DFT results

InGa5AlSb7 (Cm), neutral Ga vacancy (site 5 of 5), 28-atom cell, from the pure elements | MS0 (remark: doubtful: it includes the strain energy of another functional's geometry) | formation energy E_f: 2.50 eV
ScSb3Se4Te2, sheet | r2SCAN (remark: doubtful) | valence band maximum below the vacuum level: 5.85 eV
orthorhombic CuInSiO₄ (Imma), Ga atom occupying a Si lattice site (Ga_Si), substituted fraction x = 1/6 | SevenNet-0 (machine-learned potential) | substitution energy E_sub: 2.47 eV
rhombohedral Pt₃NiO₈ (R3̄m), nanosheet, layer number N = 1 | LDA (VWN) | computed band gap Eg: 0.81 eV
Pt5Ag (Cmmm), (010) surface, 11.8 Å film | PBEsol | specific surface energy: 2.25 J/m2
monoclinic CdHg₆SeTe₄S₂ (Cm) | Stillinger-Weber (force field) | shear modulus (VRH average): 17.79 GPa | Young's modulus E in the Hill approximation: 47.60 GPa | highest zone-center phonon frequency of the computed cell: 332.7 1/cm | CdHg₆SeTe₆–CdHg₆SeS₆ mixing energy (Imm2 endmembers as reference): 9.980 meV per atom | polycrystalline Poisson's ratio ν (Hill average): 0.338 | polycrystalline longitudinal sound velocity: 3.064 km s⁻¹
hexagonal Mg₃Y₃Au₂Al (P6̄2m) | PBEsol | average DOS within approximately ±0.4 eV of the Fermi level: 0.646 states/eV per atom
monoclinic InGa₄NAs₄ (010) surface (Cm), thickness t = 3.9 Å | HISS+SOC | CBM depth below vacuum: 3.22 eV
monoclinic CuAlSeS (Cc) | r2SCAN | average bond length from S to its 4 closest atoms: 2.281 angstrom
triclinic AgP₂F₁₂ (P1̄), nanosheet, 2L | r2SCAN+D3(BJ) | energy of cleavage: 0.18 J/m2
Ba2Sr2PbTe5 (Amm2) | PET-MAD-S 1.6 (machine-learned potential) | average volume per atom: 39.5 Å³/atom
tetragonal Ca₂SF₂ (I4/mmm) | HSE06 | computed band gap Eg: 4.40 eV
Zr3MoAl2N2 (P3m1), (11-20) surface, 7.9 Å film | r2SCAN | specific surface energy: 1.80 J/m2
monoclinic ordered Cs₀.₅K₀.₅O (C2/c), Sr atom occupying a K lattice site (Sr_K), substituted fraction x = 1/8 | LDA | computed maximum gap around the Fermi energy: 1.288 eV | computed energy separation between the highest filled and lowest empty states: 0.000 eV
hexagonal lead tetragermanate (P6̄c2) | HSE06+BSE | binding energy Eb of the lowest-energy direct exciton: 0.578 eV | n_BSE(589 nm): 2.005 [measured: PbGe4O9 (otjisumeite): refractive index 1.92 (single crystal, at 589 nm, least principal value)]
rhombohedral TlAsTe₂ (112̄0) surface (R3m), thickness t = 10.4 Å | PBEsol | computed min. direct gap: 0.713 eV
hexagonal titanium diselenide (P6₃/mmc), nanosheet, 2L | LDA+SOC | computed band gap Eg: 0.00 eV [measured: TiSe2 (single layer, (1x1) normal phase, P-3m1): band gap 0.1 eV (monolayer, film, 300 K, ARPES)]
orthorhombic MnNi₅ (010) surface (Cmmm), thickness t = 15.7 Å | PBEsol | magnetic moment per atom: 0.95 μB/atom
cubic Bi₅S₈ (F4̄3m), neutral Bi interstitial (Biᵢ), Bi-rich case, periodic cell with 26 atoms | HSE06 (remark: doubtful: it includes the strain energy of another functional's geometry) | formation energy E_f: -1.89 eV
tetragonal TiPt₂Cu (110) surface (P4/mmm), thickness t = 9.1 Å | MACE-MPA-0 (machine-learned potential) | specific surface energy: 1.41 J/m2
Y3Si (Pnma), neutral Y vacancy (3-fold site), 32-atom cell, Y-rich | SOGGA11 (remark: doubtful: it includes the strain energy of another functional's geometry) | formation energy E_f: 1.52 eV
rhombohedral Hf₂CSb (112̄0) surface (R3̄m), thickness t = 10.1 Å | PBEsol | electron work function: 4.08 eV
trigonal palladium silicide (P31m), Ca atom occupying a Pd lattice site (Ca_Pd) (4-fold site), substituted fraction x = 1/18 | MACE-MPA-0 (machine-learned potential) | substitution energy E_sub: 1.46 eV
orthorhombic NbCoAl (Amm2), neutral Al-on-Co antisite defect (Al_Co) (site 2 of 3), pure-element reservoirs, 36-atom supercell | r2SCAN | formation energy E_f: 0.00 eV
monoclinic lanthanum scandate (001) surface (P2₁/m), thickness t = 6.4 Å | HSE06 | specific surface energy: 0.63 J/m2
RbAg3Se2 (P-3m1) | SOGGA | computed maximum gap around the Fermi energy: 1.606 eV | computed energy separation between the highest filled and lowest empty states: 1.606 eV
AgAlS2 (P3m1), Cd substituting for Ag, 1 in 9 | MVS | computed maximum gap around the Fermi energy: 2.419 eV | computed energy separation between the highest filled and lowest empty states: 0.000 eV [measured: undoped AgAlS2 (I-42d): band gap 3.19 eV (single crystal, 300 K, thermoreflectance)]
Ca2CuAgCoO2S2 (I-4m2) | HSE06 (remark: doubtful) | max. atomic spin moment ms: 2.650 μ_B
MgLaY (I4mm), Ca substituting for Mg, 1 in 9 | r2SCAN+SOC | average DOS within approximately ±0.4 eV of the Fermi level: 1.145 states/eV per atom
monoclinic AgMnBr₃ (C2/m) | PBEsol | computed maximum gap around the Fermi energy: 1.336 eV | computed energy separation between the highest filled and lowest empty states: 1.336 eV
rhombohedral La₃Ir₇Rh₂ (R3̄m) | MACE-MPA-0 (machine-learned potential) | average volume per atom: 18.8 Å³/atom
Ta2PtAl3 (P63/mmc) | PBEsol | E_f: -0.62 eV atom⁻¹